First-principles data

According to r²SCANh, fluorite terbium(IV) oxide in #225 (4f electrons in the valence) has a calculated band gap Eg of 2.14 eV. Experimentally, it has a band gap of 2.0 eV (fluorite, powder, diffuse reflectance).